tetragonal Nb3Co2KO10 (space group P4/mmm, #123)
functional: DFT-r2SCAN
magnetic moment: 0.38 μB per atom

Ta2WCN2 (space group Pm), +3.6% uniaxial strain along [001], other dimensions held
functional: DFT-PBEsol
calculated band gap: 0.00 eV

hexagonal lanthana (space group P-3m1, #164), (0001) plane strained biaxially by -2%
functional: GW (G0W0@PBE)
remark: doubtful: the step to a band edge, which was taken from another method's bands, may not hold here
calculated smallest direct gap: 5.334 eV
experiment: La2O3 (C-form, Ia-3): optical gap 5.6 eV (film, onset of strong absorption, UV absorption edge)

tetragonal chromium monoboride (space group I41/amd, #141), [100] axis strained uniaxially by -1.5%
functional: DFT-r2SCAN
density of states within about 0.2 eV of the Fermi level: 0.471 states/eV per atom

orthorhombic Sn7Ir2Fe (space group Fmm2, #42)
functional: DFT-PBE
formation energy: -0.16 eV per atom

rhombohedral ZrHf2CP (space group R3m, #160)
functional: PET-MAD-S 1.6 (machine-learned potential)
elastic constant C44: 70.71 GPa
Poisson's ratio (Hill average): 0.240
longitudinal speed of sound in a polycrystal: 5.062 km/s
transverse speed of sound in a polycrystal: 2.962 km/s
elastic Debye temperature: 377.9 K

monoclinic SiO2 (silica) (space group C2/c, #15), (001) plane strained biaxially by -1.5%
functional: Vashishta (force field)
volume: 13.9 Å³ per atom
experiment: unstrained SiO2 (C2/c): volume 17.22 Å³/atom (diffraction)

Mg2CuZnO4 (space group P4/mmm), on the lattice of Mg2CdZnO4
functional: DFT-r2SCAN
calculated band gap: 0.00 eV

cubic Pb4SeS3 (space group Pm-3m, #221)
functional: BLYP
calculated band gap: 0.35 eV

zinc-blende cadmium telluride, (111) plane strained biaxially by +2%
functional: DFT-PBE
calculated band gap: 0.44 eV
experiment: unstrained CdTe (sphalerite, F-43m): band gap 1.5 eV (at Γ)

orthorhombic Ta2CdZnO7 (space group Imma, #74)
functional: MACE-MPA-0 (machine-learned potential)
shear modulus (Hill average): 82.58 GPa
Young's modulus (Hill average): 209.9 GPa
Poisson's ratio (Hill average): 0.271
longitudinal speed of sound in a polycrystal: 5.871 km/s
transverse speed of sound in a polycrystal: 3.291 km/s
elastic Debye temperature: 464.9 K

rhombohedral ZrHfC2 (space group R-3m, #166)
functional: DFT-PBEsol
volume: 12.5 Å³ per atom